In the lab, GaNbO4 (C2) shows a volume of 12.59 Å³/atom (diffraction). GaNbO4 (space group I-4m2) was studied in PET-OMat-S+D3(BJ) (machine-learned potential), where its volume equals 12.6 Å³/atom. Within PBEsol, BaSc2La (space group P4/mmm) is found to have a density of 4.765 g/cm³, a mean distance to the nearest neighbour of 3.412 Å, a lattice constant a of 3.632 Å, a lattice constant c of 9.672 Å and a mean distance from the Sc site to its 13 nearest neighbours of 3.620 Å. Within PET-OMAD-S (machine-learned potential), Al4PSb3 (space group R3m) is found to have a volume of 26.8 Å³/atom. MoAg2Cu (space group I4/mmm) was studied in PBEsol, where its density equals 10.35 g/cm³, its mean distance to the nearest neighbour equals 2.756 Å, its lattice constant a equals 3.968 Å, its lattice constant c equals 7.649 Å and its mean distance from the Ag site to its 12 nearest neighbours equals 2.772 Å. Cs2PbS2O8 (space group R-3m) was studied in PBEsol, where its lowest optical phonon at the zone centre (negative if imaginary) equals -34.03 cm⁻¹, its mean electronic relative permittivity equals 3.109, its long-wavelength refractive index (mean over directions) equals 1.763 and its birefringence (extraordinary less ordinary index) equals -0.079. MgSc2SnO6 (space group R3) (under an applied pressure of 4 GPa) was studied in HSE06+BSE, where its refractive index at 589 nm with excitons equals 2.100. Sc5Cr (space group Cmmm) was studied in HSE06 (remark: not the ground state; doubtful), where its formation energy equals 0.01 eV/atom. Within r2SCAN+D3(BJ)-ATM, Ba2LaNbO6 (space group I4/m) is found to have a formation energy of -3.33 eV/atom. LiLa2CuO2Te2 (space group P-4m2) was studied in MACE-MPA-0 (machine-learned potential), where its formation energy equals -2.17 eV/atom. Within HSE12s, BaAu2Ga2 (space group I4/mmm) is found to have a lowest optical phonon at the zone centre (negative if imaginary) of 55.42 cm⁻¹. CaLaNiCu (space group Amm2) (-4.5% [001] uniaxial strain) was studied in HSEsol, where its calculated band gap equals 0.00 eV. MgScPt (space group Cmcm) (-4.5% (001) biaxial strain) was studied in PET-OMat-S (machine-learned potential), where its volume equals 18.2 Å³/atom. Mg2NiZn3 (space group R-3m) was studied in PET-OMat-S (machine-learned potential), where its lowest optical phonon at the zone centre (negative if imaginary) equals 91.10 cm⁻¹. In experiments on Pt3Ag (Pm-3m), the volume is 14.83 Å³/atom (diffraction). Within r2SCAN+D3(BJ), Pt3Ag (space group C2/m) is found to have a volume of 15.4 Å³/atom. SrHfO3 (space group Cmcm) (-1.5% (001) biaxial strain) was studied in r2SCAN-L, where its energy relative to the unstrained cell equals 6.538 meV/atom and its mean in-plane stress, positive in tension equals -4.781 GPa. Pt3Se4Te2 (space group P3m1) (+1.6% [11-20] uniaxial strain) was studied in HSE06+D3(BJ), where its volume equals 20.3 Å³/atom.